Computed values

## C5H5FAtN (space group P21/m, #11)
rVV10 results
remark: doubtful
average electron effective mass: 1.82 m_e

## Cs2Rb2NiPdSe4 (space group Pmm2, #25)
r2SCAN+rVV10 results
remark: doubtful
reciprocal of the direction-averaged inverse hole effective mass: 2.237 m_e

## PtCo3Al4 (space group P4/mmm)
BLYP results
density of electronic states g(E) within roughly 0.2 eV on either side of the Fermi level: 0.337 states/eV per atom

## GaAl3BN5 (space group R3m)
r²SCAN results
reciprocal of the direction-averaged inverse hole effective mass: 0.678 m_e

## Rb2CdTiO4 (space group I-4, #82)
MACE-MPA-0 (machine-learned potential) results
isotropic shear modulus μ (Hill approximation): 13.06 GPa
Hill-averaged Young's modulus: 35.53 GPa
c11: 79.78 GPa
c12: 23.85 GPa
c13: 37.83 GPa
c33: 40.43 GPa

## Sn8Ge7Si (space group P3m1, #156), biaxially strained by +1.5% in the (11-20) plane, cell otherwise fixed
GGA-PBEsol results
density of electronic states g(E) within roughly 0.4 eV on either side of the Fermi level: 0.165 states/eV per atom
total energy per atom referenced to zero strain: 4.375 meV atom⁻¹
average in-plane normal stress (+ tensile, − compressive): 1.733 GPa

## Zn4Sn2Te3Se3 (space group C2/m)
BEEF-vdW results
formation energy: -0.34 eV per atom

## ZrSi2 (space group Cmcm), at 10 GPa
r²SCAN results
density of electronic states g(E) within roughly 0.2 eV on either side of the Fermi level: 0.186 states/eV per atom

## InCuTiCl6 (space group P312, #149), biaxial ε∥ = +0.75%, (0001) plane
HSE results
calculated energy gap: 1.42 eV

## VRe7 (space group P4/mmm)
GGA-PBEsol results
bulk modulus K: 366 GPa

## C6H16B2Cl4N2 (space group P-1, #2), biaxial ε∥ = +1.5%, (001) plane
r2SCAN+D3(BJ)-ATM results
average electron effective mass: 1.09 m_e

## orthorhombic CuGeO3 (space group Pmma), +1.5% shear strain between [001] and [100]
rev-vdW-DF2 results
density of electronic states g(E) within roughly 0.2 eV on either side of the Fermi level: 0.249 states/eV per atom
spin polarisation in the vicinity of the Fermi level: -42.52 %
largest local magnetic moment (spin contribution): 0.587 μB
total energy per atom referenced to zero strain: 0.211 meV atom⁻¹
shear component of the stress tensor: 0.359 GPa

## Nb3TeI7 (space group P3m1, #156)
RS-DDH results
calculated energy gap: 1.06 eV

## BeCN2 (space group I-42d, #122), biaxially strained by +1.5% in the (001) plane, cell otherwise fixed
PBE0 results
calculated energy gap: 6.68 eV

## IrAlO4 (space group Pmmm, #47), Pmmm ordering, 50% unlike pairs
r²SCAN results
spin polarisation in the vicinity of the Fermi level: 9.53 %

## In6S7 (space group P21/m), +0.75% biaxial strain in the (001) plane
r²SCAN results
average volume per atom: 23.6 A^3/atom
measured: unstrained In6S7 (P21/m): volume 22.86 Å³/atom (diffraction)